Calculated properties

[PET-MAD-S 1.6 (machine-learned potential)] Al2PAs (space group R3m): atomic volume = 22 Å³ per atom
[r2SCAN] Ni2Fe (space group I4/mmm), +2.4% (001) biaxial strain: atomic volume = 11 Å³ per atom
[PBE] MoSi2C3 (space group Imm2), uniaxial [100] strain of -1.5%: atomic volume = 11 Å³ per atom
[MACE-MPA-0 (machine-learned potential)] Sr2PbZrO6 (space group P4/mmm): atomic volume = 15 Å³ per atom
[PET-OMAD-S (machine-learned potential)] V4NbSi3 (space group I4/mcm), +2.4% (001) biaxial strain: atomic volume = 14 Å³ per atom
[PBEsol] MoCr2TiN4 (space group Pmm2): atomic volume = 9 Å³ per atom
[PBE] VNbTi2O8 (space group Pmmm): atomic volume = 11 Å³ per atom
[PBEsol] CsN3 (space group P4/mmm): atomic volume = 22 Å³ per atom
[PBE+D3(BJ)] GaIn3Te2Se2 (space group Cm), uniaxial [100] strain of -1.5%: atomic volume = 31 Å³ per atom
[GFN1-xTB (tight binding)] Al3P2As (space group P3m1), uniaxial [0001] strain of -1%: atomic volume = 21 Å³ per atom
[PBEsol] AlB3N3P (space group Cm), +1% biaxial strain in the (001) plane: atomic volume = 10 Å³ per atom
[r2SCAN] Pb3SSe2 (space group Immm): atomic volume = 28 Å³ per atom
[PET-OMat-S (machine-learned potential)] GaAlO3 (space group R-3), -1.5% (0001) biaxial strain: atomic volume = 9 Å³ per atom
[PBEsol] HfTiV2O8 (space group Cmm2): atomic volume = 11 Å³ per atom
[PBEsol] VTiNb2O8 (space group C2/m): atomic volume = 11 Å³ per atom
[PET-MAD-S 1.6 (machine-learned potential)] Mo3W (space group Pmma), uniaxial [001] strain of +1.2%: atomic volume = 16 Å³ per atom
[PET-OMat-S (machine-learned potential)] VNb3Ti2N6 (space group Cm): atomic volume = 10 Å³ per atom
[r2SCAN] Hf2GeSiTe2 (space group P-4m2) (remark: doubtful: it relaxed to a cell whose proportions differ from the given one's by over 8%): atomic volume = 23 Å³ per atom
[BKS (force field)] silicon dioxide (space group C2): atomic volume = 18 Å³ per atom [experiment: SiO2 (P3221): volume = 12.56 Å³/atom (diffraction)]
[r2SCAN] HfTiSbP (space group P-6m2), P3m1 order with 5% unlike pairs: atomic volume = 19 Å³ per atom
[MACE-MPA-0 (machine-learned potential)] dimolybdenum carbide (space group Pbcn): atomic volume = 12 Å³ per atom
[r2SCAN] rock-salt lanthanum arsenide (space group Fm-3m): atomic volume = 30 Å³ per atom [experiment: volume = 28.72 Å³/atom (diffraction)]
[r2SCAN] ZrAg (space group P4/mmm): atomic volume = 20 Å³ per atom [experiment: ZrAg (P4/nmm): volume = 19.85 Å³/atom (diffraction)]
[optB88-vdW] RuTiSr2O6 (space group P4/mmm), +1.5% (001) biaxial strain: atomic volume = 12 Å³ per atom
[PBE+D3] wurtzite CdSe (space group P63mc): atomic volume = 28 Å³ per atom [experiment: volume = 28.05 Å³/atom (diffraction)]
[PBE+D3(BJ)] Pt3TiSSe7 (space group P3m1), +2.4% (11-20) biaxial strain: atomic volume = 21 Å³ per atom
[PET-OMat-S (machine-learned potential)] Ni3PtFe (space group I4mm): atomic volume = 12 Å³ per atom
[PBEsol] K2NiF4-type C2S (space group I4/mmm), +1% (110) biaxial strain: atomic volume = 11 Å³ per atom [experiment: unstrained Ca2SiO4 (P21/c): volume = 12.24 Å³/atom (diffraction)]
[PBEsol] zinc-blende SnC (space group F-43m): atomic volume = 16 Å³ per atom
[PBEsol] Ni4PtFe5 (space group P4/mmm): atomic volume = 11 Å³ per atom
[PBEsol] defect chalcopyrite cadmium thiogallate, uniaxial [100] strain of +1.5%: atomic volume = 22 Å³ per atom [experiment: unstrained CdGa2S4 (I-4): volume = 22.37 Å³/atom (diffraction)]
[WC] ilmenite-type ZnSiO3 (space group R-3): atomic volume = 9 Å³ per atom [experiment: ZnSiO3 (C2/c): volume = 11.05 Å³/atom (diffraction)]